Calculations on tetragonal thallium barium chloride Tl₄BaCl₆ [No. 123] with r2SCAN+rVV10 yield a total magnetic moment per atom of 0.0 Bohr magnetons per atom.

With r2SCAN meta-GGA, we obtain for trigonal Sr₂ScAsO₆ [No. 164] a total magnetic moment per atom of 0.0 Bohr magnetons per atom.

Calculations on Li2GeWN4 [Pmn21] with r2SCAN meta-GGA yield a total magnetic moment per atom of 0.0 Bohr magnetons per atom.

Calculations on SrCa2N2 [P-3m1] with r2SCAN meta-GGA yield a total magnetic moment per atom of 0.0 Bohr magnetons per atom.

Calculations on tetragonal Li₄PdH₂F₂ [No. 139] with r2SCAN meta-GGA yield a total magnetic moment per atom of 0.0 Bohr magnetons per atom.

With r2SCAN+rVV10, we obtain for rhombohedral ordered K₀.₂₅Li₀.₇₅NbO₃ [No. 146] a total magnetic moment per atom of 0.0 Bohr magnetons per atom.

With r2SCAN+rVV10, we obtain for monoclinic lithium tin oxide Li₂SnO₂ [No. 15] a total magnetic moment per atom of 0.0 Bohr magnetons per atom.

Calculations on trigonal LiSiAsSe [No. 156] with r2SCAN meta-GGA yield a total magnetic moment per atom of 0.0 Bohr magnetons per atom.

With r2SCAN meta-GGA, we obtain for trigonal intermetallic YZnAl [No. 164] a total magnetic moment per atom of 0.0 Bohr magnetons per atom.

With r2SCAN meta-GGA, we obtain for Ba5Zn2Ga3Pb [P-6m2] a total magnetic moment per atom of 0.0 Bohr magnetons per atom.

Measurements on CrSBr (orthorhombic layered van der Waals, Pmmn) find a saturation moment per atom of 0.9167 μB (single crystal, in a saturating field, magnetization). With r2SCAN meta-GGA, we obtain for tetragonal CrSBr [No. 131] a total magnetic moment per atom of 1.0 Bohr magnetons per atom.

Calculations on orthorhombic sodium tin chloride NaSnCl₃ [No. 33] with r2SCAN+rVV10 yield a total magnetic moment per atom of 0.0 Bohr magnetons per atom.

With r2SCAN meta-GGA, we obtain for cubic intermetallic Dy₄Pd₅Bi₄ [No. 215] (remark: 4f moments left out) a total magnetic moment per atom of 0.0 Bohr magnetons per atom.

With r2SCAN meta-GGA, we obtain for cubic intermetallic Li₂SrPb [No. 225] a total magnetic moment per atom of 0.0 Bohr magnetons per atom.

Calculations on trigonal sodium cerium nickel phosphide NaCeNi₂P₂ [No. 164] with r2SCAN meta-GGA yield a total magnetic moment per atom of 0.0 Bohr magnetons per atom.

Calculations on hexagonal barium nitride Ba₃N [No. 193] with DFT-LDA yield a total magnetic moment per atom of 0.0 Bohr magnetons per atom.

Calculations on Li3Bi2ScS6 [P-3m1] with r2SCAN meta-GGA yield a total magnetic moment per atom of 0.0 Bohr magnetons per atom.

Calculations on Tl2AgGaF6 [Fm-3m] with r2SCAN meta-GGA yield a total magnetic moment per atom of 0.0 Bohr magnetons per atom.

With HSE06 hybrid DFT, we obtain for orthorhombic barium lead tin oxide BaPbSn₂O₆ [No. 44] a total magnetic moment per atom of 0.0 Bohr magnetons per atom.

Calculations on trigonal Sb₅Te₄ [No. 164] with r2SCAN meta-GGA yield a total magnetic moment per atom of 0.0 Bohr magnetons per atom.

With r2SCAN meta-GGA, we obtain for tetragonal copper gold aluminum telluride CuAuAl₂Te₄ [No. 121] a total magnetic moment per atom of 0.0 Bohr magnetons per atom.

With r2SCAN meta-GGA, we obtain for monoclinic rubidium thallium lutetium oxide Rb₂TlLu₃O₆ [No. 12] a total magnetic moment per atom of 0.0 Bohr magnetons per atom.

Calculations on tetragonal La₂BC₂ [No. 139] with DFT (PBE) yield a total magnetic moment per atom of 0.0 Bohr magnetons per atom.

Calculations on orthorhombic Rb₄OF₂ [No. 65] with r2SCAN meta-GGA yield a total magnetic moment per atom of 0.0 Bohr magnetons per atom.